At the r²SCAN level, AuCu3-type PuAl₃ (biaxially strained by +3% in the (001) plane) (remark: doubtful: the result may have an error that comes from the set-up or the analysis) shows a highest spin magnetic moment among all atomic sites of 4.927 μ_B.
According to HSE06, TiV2Cr in Immm has a V/N of 13.5 Å^3/atom.
At the PBEsol level, cesium uranyl tetrachloride in C2/m, #12 shows a V/N of 28.6 Å^3/atom. Experiment gives it a volume of 29.24 Å³/atom (diffraction).
At the r²SCAN level, hexagonal trinickel nitride (+0.5% uniaxial deformation along [11̄00]) shows an electronic DOS in a window of about ±0.2 eV centered on the Fermi energy of 0.569 states/eV per atom, a strain-induced change in total energy of 0.143 meV/atom and a uniaxial normal stress (compression negative) of 0.951 GPa.
According to mBJ, MgLaNO in Pca2₁, #29 (remark: doubtful) has a direction-averaged hole mass mh (harmonic mean) of 0.929 m0.
According to r2SCAN+D3(BJ), cinnabar-type mercury(II) selenide (at 1 GPa) has an electron effective mass of 0.60 m0. Experimentally, HgSe (F-43m) at ambient pressure has an electron mass of 0.03 m_e (density-of-states).
According to EAM (force field), TaWNiAl in F4̄3m, #216 has a B0 of 144 GPa.
According to TASK, Ga₄Al₂AsSb₅ in C2, #5 (biaxially strained by -0.5% in the (001) plane) has a calculated min. direct gap of 1.390 eV.
According to BEEF-vdW, Ni₂AgAl₄ in R3m, #160 has an electronic DOS in a window of about ±0.2 eV centered on the Fermi energy of 0.447 states/eV per atom.
At the HSE06 level, Mg₂InBi₅ in I4/mmm, #139 shows a calculated bandgap energy of 0.00 eV.
According to LDA, Ru₂V₂CN₃ in Cmmm, #65 (remark: doubtful: it includes the strain energy of another functional's geometry) has an enthalpy of formation of -0.43 eV per atom.
At the r²SCAN level, L12 Ni₃Pt in Pm3̄m, #221 shows a B0 of 226 GPa.
At the r²SCAN level, AgZn₂GaO₄ in Fmm2, #42 shows a median photon energy of the optical transitions of 6.773 eV.
At the r²SCAN level, β-MoNi₄ (+1.5% uniaxial deformation along [110]) shows an electronic DOS in a window of about ±0.2 eV centered on the Fermi energy of 0.964 states/eV per atom, a strain-induced change in total energy of 1.564 meV/atom and a uniaxial normal stress (compression negative) of 3.219 GPa.
At the PBEsol level, Sn2Cd2S3Te in P4mm shows an electronic DOS in a window of about ±0.2 eV centered on the Fermi energy of 0.110 states/eV per atom.
According to r²SCAN, scheelite zirconium orthogermanate (shear strain of +2.25% between the [100] and [001] directions) has a calculated min. direct gap of 4.648 eV.
At the PBEsol level, Ti₃Si₅Ge in C2, #5 (-1.5% uniaxial deformation along [100]) shows an electronic DOS in a window of about ±0.2 eV centered on the Fermi energy of 0.418 states/eV per atom, a strain-induced change in total energy of 3.153 meV/atom and a uniaxial normal stress (compression negative) of -4.882 GPa.
At the N12 level, lanthanum monoantimonide in P4/mmm, #123 shows a polycrystalline shear modulus in the Voigt-Reuss-Hill approximation of 24.14 GPa, an E_VRH of 63.87 GPa, a stiffness matrix element C11 of 116.3 GPa, a stiffness matrix element C12 of 42.34 GPa, a stiffness matrix element C13 of 32.59 GPa and a stiffness matrix element C33 of 96.86 GPa.
At the PBEsol level, MnFeGe in P6₃/mmc, #194 (at 6 GPa) shows a V/N of 11.4 Å^3/atom.
According to r²SCAN, NiZn₂O₄ in Imma, #74 has a distance from Ni to its farthest first-shell neighbor of 1.922 Å.
At the PET-OMat-S (machine-learned potential) level, Ti₅In₄ in I4/mmm, #139 (remark: without LO-TO splitting) shows a highest Γ-point phonon frequency of 258 cm⁻¹.
According to PET-OMat-S (machine-learned potential), CsRbPtCl₄Br₂ in I4̄m2, #119 has a stiffness matrix element C44 of 6.30 GPa, a Poisson's ratio (Hill) of 0.222, a polycrystalline longitudinal sound velocity of 1.965 km s⁻¹, a speed of sound (shear waves, polycrystal) of 1.175 km s⁻¹ and a Debye temperature (elastic) of 120.6 K.
According to RPA@r2SCAN, TaPdCuIn in F-43m has an enthalpy of formation of -0.14 eV per atom.
At the HSE06 level, NbPd₂ in Immm, #71 (+2% uniaxial deformation along [100]) shows a V/N of 15.5 Å^3/atom.